Cs2Cu2TiSnO6 (P2/c) | HSE | calculated direct band gap: 2.80 eV | calculated Eg^SOC: 2.54 eV
actinium tungsten nitride AcWN3 (R3c, No. 161) | HSE | calculated direct band gap: 1.84 eV
sinhalite (AlBMgO4) | HSE | calculated direct band gap: 6.46 eV
Ba3KS3Si (I-43m, No. 217) | HSE | calculated direct band gap: 2.03 eV | calculated Eg^SOC: 1.93 eV
LiMg2AlTe4 (I-4) | HSE | calculated direct band gap: 3.01 eV
YMgReN4 (P4122) | HSEsol | calculated direct band gap: 3.05 eV | calculated Eg^SOC: 2.82 eV | volumetric mass density: 6.81 g/cc | decomposition energy ΔEd (compound minus competing phases): 61 meV/atom
BiO2 (bismuth dioxide) (C2/c, No. 15) | r²SCAN+D4 | calculated direct band gap: 1.75 eV; vs expt.: optical gap = 2.0 eV (monoclinic, powder, UV-Vis diffuse reflectance)
CaSi2O5 (Pnma) | HSE | calculated direct band gap: 6.65 eV
Ba3HfO5 (P4/ncc) | HSE | calculated direct band gap: 4.13 eV
Nb2O5 (niobium pentoxide) (P4/n, No. 85) | HSE | calculated direct band gap: 3.97 eV; vs expt.: Nb2O5 (orthorhombic T-phase, Pbam): band gap = 3.42 eV (powder, UV-vis spectroscopy)
Cd2InLiMgS5 (Pm, No. 6) | HSE | calculated direct band gap: 2.39 eV | calculated Eg^SOC: 2.39 eV
AgC2GaO6 (R-3, No. 148) | r²SCAN+rVV10 | calculated direct band gap: 3.43 eV
HgCdS2 (P3m1) | HSE | calculated direct band gap: 1.18 eV
yttrium iridium oxide Y3IrO6 (P2_1/c, No. 14) | HSE | calculated direct band gap: 3.80 eV | volumetric mass density: 7.30 g/cc
ruthenium osmium telluride RuOsTe4 (P2_1/c, No. 14) | HSE | calculated direct band gap: 0.70 eV | calculated Eg^SOC: 0.45 eV
SrAl2S4 (strontium thioaluminate) (C2/c, No. 15) | HSE | calculated direct band gap: 4.33 eV
AgI (silver iodide) (Pnma, No. 62) | HSE06+D3 | calculated direct band gap: 2.28 eV | calculated Eg^SOC: 2.08 eV | volumetric mass density: 6.80 g/cc | decomposition energy ΔEd (compound minus competing phases): 9 meV/atom; vs expt.: AgI (P63mc): band gap = 2.8 eV; AgI (iodyrite, P63mc): density = 5.68 g/cm³; AgI (wurtzite, P63mc): band gap = 2.8 eV (300 K)
H2O8SrTe2 (P2_1/c, No. 14) | HSE | calculated direct band gap: 4.27 eV
B5C2N5 (Cc, No. 9) | HSE | calculated direct band gap: 1.85 eV
Al2I13Nb3Se (P1, No. 1) | HSE | calculated direct band gap: 1.30 eV | calculated Eg^SOC: 1.21 eV
lanthanum aluminum arsenide LaAl2As3 (Cmc2_1, No. 36) | HSE | calculated direct band gap: 1.05 eV | calculated Eg^SOC: 1.03 eV
ordered In0.5Ga0.5N (Pmc2_1, No. 26) | HSE | calculated direct band gap: 1.59 eV; vs expt.: In0.5Ga0.5N (alloy, wurtzite, P63mc): band gap = 1.75 eV (film, 295 K, optical absorption)
Sr2SnO4 (strontium orthostannate) (Pbam, No. 55) | HSE | calculated direct band gap: 4.26 eV | volumetric mass density: 5.76 g/cc | decomposition energy ΔEd (compound minus competing phases): 32 meV/atom; vs expt.: Sr2SnO4 (Cmce): optical gap = 4.6 eV (roughly, at an unstated temperature, by optical absorption)
Co5Ge3Li4O16 (P2, No. 3) | r²SCAN+U | calculated direct band gap: 1.80 eV